{"formula": "CuTaO3 (copper tantalum oxide)", "sg": "C2/m", "xc": "r2SCAN0", "volume [Å³ per atom]": 13.7}
{"formula": "Ca-Pd-Cu compound CaPd2Cu", "sg": "I4/mmm", "xc": "r²SCAN", "volume [Å³ per atom]": 16.5}
{"formula": "CaSnO3", "sg": "R-3", "xc": "r²SCAN", "volume [Å³ per atom]": 13.4, "measured": "volume 13.29 Å³/atom (diffraction)"}
{"formula": "Mn12Ge4N3", "sg": "P4/m", "xc": "r²SCAN", "volume [Å³ per atom]": 13.2}
{"formula": "C2F4", "sg": "P21/c", "xc": "r2SCAN+rVV10", "volume [Å³ per atom]": 11.6}
{"formula": "Hf3In4", "sg": "P4/mbm", "xc": "GGA-PBEsol", "volume [Å³ per atom]": 22.6}
{"formula": "CaRh4P3 (calcium rhodium phosphide)", "sg": "P4/mmm", "xc": "r²SCAN", "volume [Å³ per atom]": 15.0}
{"formula": "Ag-Zn-Sn compound Ag6ZnSn", "sg": "Amm2", "xc": "r²SCAN", "volume [Å³ per atom]": 17.7}